Calculated properties

At the DFT (PBEsol) level, KO in P6̄2m shows a lowest optical phonon frequency at Γ (imaginary shown as negative) of 105.8 cm⁻¹, an average electronic part of the relative permittivity of 2.622, a long-wavelength index of refraction (isotropic average) of 1.619 and an optical birefringence (extraordinary minus ordinary) of 0.068.
According to r2SCAN meta-GGA, SnSSe in R3m has a computed VBM–CBM gap of 0.9 eV. When SnSSe (alloy, P-3m1) is measured, the band gap is 1.59 eV (nanostructure, diffuse reflectance).
According to GFN1-xTB (tight binding), WMoS4 in P-6m2 (+2% uniaxial strain along [11-20]) (remark: doubtful: it relaxed to a cell whose proportions differ from the given one's by over 8%) has a computed lowest direct band-gap energy E_dir of 1.033 eV. In experiments on unstrained WMoS4 (alloy, P63/mmc), the smallest direct gap is 1.92 eV (80 K, reflectance).
At the DFT (PBEsol) level, ZrNi₆Si₆ in P6/mmm shows a DOS within ~0.4 eV of E_F of 0.568 states/eV per atom.
According to DFT (PBE), wurtzite AlSb (biaxially strained by +0.5% in the (0001) plane) has an out-of-plane strain normal to (0001) of -0.219 %.
According to DFT (PBEsol), Zr₄TaNbMo₂N₈ in Fmm2 (biaxially strained by +3% in the (001) plane) has a DOS within ~0.4 eV of E_F of 0.358 states/eV per atom, an elastic strain energy of 34.82 meV/atom and an average in-plane normal stress (+ tensile, − compressive) of 16.52 GPa.
At the DFT (PBE) level, PtBiTe in P213 (+1% biaxial strain in the (001) plane) shows an average volume per atom of 26 Å3/atom.
According to vdW-DF, MgRuP₂ in R3m has a ΔE_f of -0.2 eV atom⁻¹.
According to DFT (PBE), Ba₂TiZrO₆ in P4/mmm has an average volume per atom of 14 Å3/atom.
At the RPBE level, HfTeF₂ in P4/mmm shows a G_H of 36.83 GPa, an isotropic Young's modulus in the Voigt–Reuss–Hill (VRH) scheme of 94.65 GPa, a C11 of 187.3 GPa, a C12 of 9.65 GPa, a C13 of 10.70 GPa and a C33 of 225.9 GPa.
According to rigid-ion Morse (force field), BaCaTi2O6 in P4/mmm has an average volume per atom of 12 Å3/atom.
At the DFT (PBEsol) level, Ga₃AlN₂P₂ in Cm shows a DOS within ~0.2 eV of E_F of 0.039 states/eV per atom.